DFT results

As measured, ZrSi2 (Cmcm) has a = 3.706, b = 14.735, c = 3.672 Å (diffraction, on the paper's own axes) and a density of 4860 kg/m³ (orthorhombic). According to DFT (PBE), C49 ZrSi2 has a lattice constant a of 3.703 Å, a lattice constant b of 14.79 Å, a lattice constant c of 3.678 Å, a density of 4.860 g/cm³, a mean distance to the nearest neighbour of 2.583 Å and a shortest distance between two atoms of 2.418 Å.
At the DFT (PBE) level, Bi substituting for Hf in HfSiC2 (R3m) (under +2.25% of biaxial strain in the (0001) plane (on the ordered crystal's own axes), 1 in 7) shows a lattice constant a of 3.384 Å, a lattice constant c of 16.80 Å, a mean distance from the doped site to its 4 nearest neighbours of 2.297 Å and a change in volume per atom of 1.266 %.
In experiments on SnSe2 (P-3m1), a = 3.81, c = 6.14 Å (single crystal) and the density is 6.01 g/cm³ (trigonal). According to PBE+D3(BJ), 1T-SnSe2 (P-3m1) has a lattice constant a of 3.840 Å, a lattice constant c of 6.010 Å, a density of 5.985 g/cm³, a mean distance to the nearest neighbour of 2.730 Å and a mean spacing of the layers of 6.010 Å.
According to DFT (PBEsol), ZrNbC2 (zirconium niobium carbide) (R-3m) has a lattice constant a of 3.211 Å, a lattice constant c of 15.79 Å, a density of 7.354 g/cm³, a mean distance to the nearest neighbour of 2.256 Å and a shortest distance between two atoms of 2.238 Å.
At the DFT (PBE) level, Ge2 Se1 Sn1 Te2 (Cm) shows a lattice constant a of 14.17 Å, a lattice constant b of 4.232 Å, a lattice constant c of 6.097 Å, a density of 5.903 g/cm³, a mean distance to the nearest neighbour of 2.816 Å and a β of the conventional cell of 113.0 °.
In experiments on CsLuS2 (R-3m), a = 3.98, c = 23.91 Å. At the DFT (PBEsol) level, CsLuS2 (R-3m) shows a lattice constant a of 3.951 Å, a lattice constant c of 23.72 Å, a density of 5.779 g/cm³, a mean distance to the nearest neighbour of 2.870 Å and a mean distance from Lu to its 6 nearest neighbours of 2.693 Å.
At the DFT (PBE) level, a Ti-for-Y substitution in M-YTaO4 (doped with 25% titanium) shows a lattice constant a of 6.939 Å, a lattice constant b of 10.93 Å, a lattice constant c of 5.045 Å, a mean distance from the doped site to its 8 nearest neighbours of 2.271 Å and a change in volume per atom of -3.587 %.
According to DFT (PBEsol), a Si-for-Ga substitution (next to 3 As and 1 Sb) in ordered GaAs0.5Sb0.5 (R3m) (doped with 25% silicon) has a lattice constant a of 4.230 Å, a lattice constant c of 39.42 Å, a mean distance from the doped site to its 4 nearest neighbours of 2.510 Å and a change in volume per atom of -0.599 %.
According to DFT (PBEsol), ordered Ga0.5In0.5N (P3m1) has a lattice constant a of 3.355 Å and a lattice constant c of 5.496 Å.
At the DFT (PBEsol) level, C1 N4 Si2 (P21/m) shows a lattice constant a of 7.194 Å, a lattice constant b of 2.757 Å, a lattice constant c of 7.288 Å, a density of 3.273 g/cm³, a mean distance to the nearest neighbour of 1.576 Å and a β of the conventional cell of 119.3 °.
According to PBE+D3(BJ), S5 Se1 Sn3 (P3m1) has a lattice constant a of 3.696 Å and a lattice constant c of 17.51 Å.
At the DFT (PBE) level, ZrTiN2 (R-3m) shows a lattice constant a of 3.138 Å, a lattice constant c of 15.30 Å, a density of 6.382 g/cm³, a mean distance to the nearest neighbour of 2.193 Å and a shortest distance between two atoms of 2.169 Å.